Simulation summary

We ran r²SCAN on NiPt in P-3m1 (remark: the magnetic order is undecided) and found that its maximum magnetic moment on an individual atom is 0.99 μB, its saturation magnetization is 0.00 T, its absolute spin polarisation at the Fermi level is 0.00 % and its magnetic energy difference ΔE = E_other − E_FM (lowest-energy other order) is -1 meV per magnetic atom. When Ni0.5Pt0.5 (alloy, Fm-3m) is measured, the ordered moment is 0.28 μB (for Ni, magnetic diffuse neutron scattering). When NiPt (disordered, Fm-3m) is measured, the saturation moment per atom is 0.25 μB (disordered, vibrating sample magnetometer).
We ran r²SCAN on the (210) face of TiNb3WOsB4 in Pm and found that its γ_surf is 3.04 J m-2.
When CuMg5O6 in C2/m is calculated with HSE06, the calculated VBM–CBM gap is 3.63 eV.
When the (110) surface of Ba31CaTi7SiN32 in P1 is calculated with r²SCAN (remark: may be polar), the γ_surf is 0.66 J m-2.
We ran r²SCAN on Li3Mg2NbO6 in Fddd and found that its atomic volume is 9.2 Å3/atom.
We ran r²SCAN on the point defect H_i in Zr2CN in R-3m and found that its binding energy of an extra hydrogen atom to the host lattice is -1.31 eV, its relaxation volume of one H interstitial is 2.5 Å³ and its change in total cell magnetisation on addition of one hydrogen atom is 0.00 μB.
When SrTiF6 in P4_2/mcm is calculated with HSE06, the calculated VBM–CBM gap is 6.91 eV.
We ran r2SCAN+rVV10 on the (10-10) face of wadeite-type Tl2TiSi3O9 and found that its γ_surf is 1.07 J m-2.
We ran r²SCAN on PtZr8As4Te8 in R-3m and found that its total magnetic moment per atom is 0.00 μB/atom.
We ran r²SCAN on MgSc6C2O6 in Fm-3m and found that its G is 135 GPa and its Young's modulus (Y) is 322 GPa.
We ran r2SCAN+rVV10 on the (201) face of MoRe16OsAs42 in Cm and found that its γ_surf is 1.30 J m-2.
When Ni11Pt20Cu4Au4Zn3 in Cmmm is calculated with r²SCAN, the atomic volume is 13.9 Å3/atom.
When Ag2TeCl6 in R-3 is calculated with r2SCAN+rVV10, the bulk modulus B is 19 GPa.
We ran r2SCAN+rVV10 on H2SiCO in Cmc2_1 and found that its total magnetic moment per atom is 0.00 μB/atom.
We ran r²SCAN on the (010) surface of MgCdZn3O5 in Pna21 and found that its γ_surf is 1.12 J m-2.
We ran r²SCAN on LaCuSi in P63/mmc and found that its ρ_calc is 5.93 g/cm3, its energy above the lowest-energy combination of other phases is -41 meV/atom, its atomisation energy per atom is 4.83 eV/atom and its total density of states (TDOS) at E_F is 0.29 per eV per atom.
When Y2O3 in R-3c is calculated with PBEsol, the E_f is -3.60 eV/atom. In the lab, Y2O3 (cubic, Ia-3) shows a formation enthalpy of -1905 kJ/mol, or -3.949 eV/atom (298 K).
When Cs2(NH2)I in Pnna is calculated with HSE06, the E_f is -0.78 eV/atom.
When the (001) surface of ScSbSe3 in Fddd (slab: large) is calculated with r2SCAN+rVV10, the adsorption energy of CO calculated with this run's functional is -0.24 eV.
When the (001) face of W5ReSi in P4/nmm (slab: large) is calculated with r²SCAN, the E_ads of H2O (r2SCAN) is -0.54 eV.
We ran r²SCAN on CaTi4SnGe2O12 in Pmmn and found that its calculated VBM–CBM gap is 2.00 eV.
When Sc2Hf3N6 in C2/m is calculated with r²SCAN, the E_f is -1.97 eV/atom.
We ran r²SCAN on β1-NdMg3 (remark: 4f moments left out) and found that its total magnetic moment per atom is 0.00 μB/atom.
When Hf3TaC4 in Cmmm is calculated with r²SCAN, the total magnetic moment per atom is 0.00 μB/atom.
We ran the study of adsorption in HSE06+D4 (starting from r2SCAN's structures) on the (0001) face of V4Zn2C3 in P-3m1 and found that its adsorption energy E_ads of CO calculated using HSE06 with the D4 dispersion correction is -0.52 eV.
When HoAlTeO6 in P312 is calculated with r2SCAN+rVV10, the atomic volume is 11.6 Å3/atom.
We ran r²SCAN on orthorhombic NdBO3 (remark: without LO-TO splitting) and found that its highest-frequency Γ mode without LO–TO splitting is 1405 cm⁻¹.
We ran r²SCAN on Al2TiO5 in Amm2 and found that its bulk modulus B is 211 GPa.
We ran r2SCAN+rVV10 on C8H in P-3m1 and found that its calculated VBM–CBM gap is 3.92 eV.
When the (01-12) surface of HfAl2Ge2 in P-3m1 is calculated with r²SCAN, the workfunction is 4.13 eV.
We ran r²SCAN on the (121) face of MgZr4O9 in I-4 and found that its γ_surf is 1.16 J m-2.
We ran HSE06 on BiAsO4 in P2_1/m and found that its E_f is -1.31 eV/atom. In experiments on BiAsO4 (phase not stated), the formation enthalpy is -795.21 kJ/mol (298.15 K).